derived from HSE06, and from the study of self-trapping (r2SCAN+rVV10, with the carrier's self-interaction removed) gives Cs3TaO4 in Pmmn a theoretical band gap minus the self-trapped hole level depth of 4.00 eV.
r²SCAN predicts that tetragonal Sr8Fe8O23 (remark: the magnetic order is undecided) has a magnetic moment per atom of 0.41 Bohr magnetons per atom.
r²SCAN gives SrMg2N2 in #164 a theoretical density of 3.81 g/cm3, an energy above the convex hull of competing phases of -30 meV atom⁻¹ and a cohesive energy of 3.83 eV per atom.
r²SCAN predicts that a (301) slab of WPt4 in #87 has a workfunction of 4.94 eV.
r2SCAN+rVV10 predicts that KZr2Se4 in #63 (remark: the magnetic order is undecided) has a largest local moment of 0.14 μB, a saturation magnetization of 0.03 T and a Fermi-level spin polarization magnitude of 47 %.
Experiment gives CdSiP2 (I-42d) a smallest direct gap of 2.65 eV (chalcopyrite, 293 K, thermoreflectance) and a band gap of 2.2 eV. HSE06 predicts that CdSiP2 in #122 has a theoretical E_g (direct) of 2.01 eV and a theoretical fundamental gap including spin–orbit effects of 2.00 eV.
r2SCAN, against HSE06's band edges gives interstitial hydrogen in B2AsP in #65 a depth of the donor charge transition level from the CBM of 0.81 eV, an acceptor transition level relative to the valence band maximum of 0.78 eV, a depth ΔE of the deepest defect level from the closer of E_c and E_v of 0.39 eV and a defect formation energy of interstitial hydrogen in the +1 charge state for E_F at the top of the valence band of 2.05 eV.
In experiments on Li2O (Fm-3m), the density is 2.013 g/cm³ (CaF2 type). HSEsol gives Li2O in Fm-3m a theoretical E_g (direct) of 7.28 eV and a theoretical density of 2.13 g/cm3.
PBEsol, with faces that a learned potential relaxed and DFT didn't predicts that BaFe4B4 in #86 has an E_f (5 nm NP, from slabs relaxed by MLIP, not DFT) of -0.064 eV per atom.
PBEsol predicts that Ni2Cu7Be8Pb in #129 has a magnetic moment per atom of 0.00 Bohr magnetons per atom.
r²SCAN predicts that RhTi3V4S14 in #143 has a bulk modulus B of 58 GPa.
r²SCAN gives MoAs2S in #2 a bulk modulus B of 62 GPa.
r2SCAN+rVV10 predicts that GdCuHg10Se4S8 in P1 (remark: the magnetic order is undecided) has a magnetic moment per atom of 0.29 Bohr magnetons per atom.
r²SCAN gives a (01-12) slab of Mg2Ni3Pt in #166 a surface energy per unit area of 1.72 J m⁻².
PET-MAD gives a (100) slab of Mn2GeO6 in #65 an adsorption energy of intact H2O from a machine-learned potential, with geometries optimized by the same potential of -1.30 eV.
RPBE gives a (100) slab of Rb2MgSnO4 in #82 (remark: relaxed again to a volume 9% larger than its try's) an adsorption energy of atomic hydrogen at the GGA-RPBE level of 0.21 eV.
r²SCAN predicts that Ti3MoC4 in #65 has a theoretical density of 5.90 g/cm3, an energy above the convex hull of competing phases of 48 meV atom⁻¹, a cohesive energy of 7.04 eV per atom and a density of states at the Fermi level of 0.36 per eV per atom.
r²SCAN predicts that MgHfO3 in #194 has a V/N of 11.3 Å³ per atom.
r²SCAN gives K2Ra2BaO4 in Cm a shear modulus G of 18 GPa and a tensile modulus of 46 GPa.
r2SCAN+rVV10 predicts that GdAg7HgSn3Te4Se8 in P1 has a shear modulus G of 11 GPa and a tensile modulus of 29 GPa.
When SiC (P3m1) is measured, the volume is 10.33 Å³/atom (diffraction). HSE06+D3 predicts that SiC in #160 has a V/N of 10.1 Å³ per atom.
r²SCAN gives BaPtAl in #129 a ΔE_f of -0.90 eV per atom.
r²SCAN predicts that a (011) slab of Ag5CuV2O8 in #1 (remark: may be polar) has a surface energy per unit area of 0.50 J m⁻².
HSEsol predicts that Na3Mo3Sb2As in #11 has a magnetic moment per atom of 0.00 Bohr magnetons per atom.